How well do first-principles methods describe Cu3Sn (Cmcm)?

Poisson's ratio. Measurements give 0.32 (by the pulse-echo method). Calculations give 0.33 with r2SCAN meta-GGA.

Volume. Measurements give 14.28 Å³/atom (293 K, diffraction) and 14.29 Å³/atom (293 K, diffraction). Calculations give 14.03 Å³/atom with r2SCAN meta-GGA.